Simulation summary

[PBE+D3(BJ)] PtVSe₂Te₂ (Cm): mean atomic volume = 21.8 A^3/atom
[SevenNet-l3i5 (machine-learned potential)] β-NbNO: mean atomic volume = 11.1 A^3/atom [measured: volume = 10.65 Å³/atom (diffraction)]